Calculated properties

Q: What does Stillinger-Weber (force field) give for Cd4S3Se (Pmn21)?
A: The atomic volume is 25.5 Å³/atom.

Task: estimate the DFT (PBEsol) result for Y2TeSe (P63/mmc).
Answer: atomic volume 25.4 Å³/atom

Task: estimate the PET-MAD-S 1.6 (machine-learned potential) result for CdSn4Se5 (I4/m).
Answer: atomic volume 26.6 Å³/atom

Task: estimate the DFT (r2SCAN) result for LiCd2GaTe4 (I-42m).
Answer: atomic volume 32.7 Å³/atom

Q: What does DFT (PBEsol) give for In5GaAs2Sb4 (Cm)?
A: The atomic volume is 31.4 Å³/atom.

Task: estimate the SevenNet-l3i5 (machine-learned potential) result for LaPTe (Pnma).
Answer: atomic volume 27.9 Å³/atom

Measurements on PdSn2 (I41/acd) find a volume of 21.37 Å³/atom (diffraction).
Q: What does r2SCAN-L give for PdSn2 (Fm-3m)?
A: The atomic volume is 23.3 Å³/atom.

Q: What does rVV10 give for HfZrSnSe6 (R3)?
A: The atomic volume is 26.6 Å³/atom.

Task: estimate the MS-PBEl result for Cu4Cd3SnBi4 (P-43m).
Answer: atomic volume 22.8 Å³/atom

Task: estimate the GFN1-xTB (tight binding) result for GeSi2N4 (Pm).
Answer: atomic volume 11.8 Å³/atom

Task: estimate the EAM (force field) result for Fe2Pd5Pt (I4/mmm).
Answer: atomic volume 13.9 Å³/atom

Q: What does r2SCAN+rVV10 give for Sr5Ca (Pmmn)?
A: The atomic volume is 53.3 Å³/atom.

Task: estimate the DFT (PBEsol) result for ZnNa2SiSe4 (Fmm2).
Answer: atomic volume 25.9 Å³/atom

Measurements on ZrO2 (P21/c) find a volume of 11.70 Å³/atom (diffraction).
Task: estimate the hybrid DFT (HSE06) result for zirconium(IV) oxide (ZrO2) (Pnma).
Answer: atomic volume 14.4 Å³/atom

Task: estimate the MACE-MPA-0 (machine-learned potential) result for WIr2Al8 (Immm).
Answer: atomic volume 15.0 Å³/atom

Task: estimate the rVV10 result for NbS2 (R3m).
Answer: atomic volume 19.8 Å³/atom